compound & symmetry & theory & remark & result & measured \\
\hline
sodium disulfide & R3m & PBEsol & - & volume 22.4 Å³/atom & NaS (R-3m): volume 26.23 Å³/atom (diffraction) \\
Mg9CdIn2 intermetallic & P-3m1 & r2SCAN & without LO-TO splitting & highest zone-center phonon frequency 269 cm-1 & - \\